Simulation summary

Compound; Space group; System; Method; Remark; Result; experiment
trigonal BeCl2; P-3m1; 2D form, 2-layer slab; PBE+D3(BJ); -; E_vac − E_VBM 7.57 eV; -
monoclinic In4Se3S; C2/m; 2D form, 1L; PBE+D3(BJ); -; cleavage energy Ecl 0.30 J/m^2; -
orthorhombic Al5Ti3; Pmmm; Sn replacing Al (Sn_Al) (site 1 of 4), site fraction 1/20; GGA-PBE; -; electronic density of states near the Fermi level (within about 0.4 eV) 0.583 states/eV per atom; -
triclinic La3SiI5(001) slab; P-1; 9.1 Å thick layer; r²SCAN; -; E_surf 0.09 J/m^2; -
1T-HfS2; P-3m1; sheet, 4 layers; SCAN; -; computed min. direct gap 2.173 eV; -
cubic YN(001) slab; Fm-3m; 14.5 Å thick layer; LDA; -; electron work function 3.55 eV; -
trigonal SnSi3; P3m1; -; PET-OMat-S (machine-learned potential); -; atomic volume 23.9 Å³/atom; -
rutile TiO2(001) slab; -; 7.4 Å thick layer; HSE; -; E_vac − E_VBM 6.64 eV; ionisation energy 7.36 eV (single crystal, (001) face, photoelectron spectroscopy)
HfTiN2; P4/nmm; -; PET-OMAD-S (machine-learned potential); -; "second-order elastic constant C44 106.6 GPa; polycrystalline Poisson's ratio ν (Hill average) 0.249; polycrystalline longitudinal elastic wave velocity vl 6.655 km/s; polycrystalline shear wave velocity 3.845 km/s; Debye temperature from elastic wave velocities 580.6 K"; -
monoclinic PdCoSi2(100) slab; P2_1; 9.2 Å thick layer; GGA-PBE; -; electronic density of states near the Fermi level (within about 0.2 eV) 0.459 states/eV per atom; -
trigonal NbVCN(11-20) slab; P3m1; 4.3 Å thick layer; GGA-PBE; -; electronic density of states near the Fermi level (within about 0.2 eV) 0.756 states/eV per atom; -
Cd3Zn5S5Se3; Cm; -; PBE+D3(BJ); doubtful: it includes the strain energy of another functional's geometry; ΔEf -0.70 eV atom⁻¹; -
Sc2InAlGaN5; Cm; -; r2SCAN+D3(BJ); -; effective mass of electrons 0.58 m₀; -
cubic SnO2; Pa-3; -; PET-OMAD-S (machine-learned potential); -; atomic volume 11.1 Å³/atom; SnO2 (P42/mnm): volume 11.92 Å³/atom (diffraction)
orthorhombic Al3GaN4(100) slab; Pmn2_1; 7.8 Å thick layer; GGA-PBEsol; -; electron affinity (EA) 3.29 eV; -
tetragonal AgMg2; I4/mmm; Cd replacing Mg (Cd_Mg), site fraction 1/18; PET-MAD-S 1.6 (machine-learned potential); -; substitutional energy -0.03 eV; -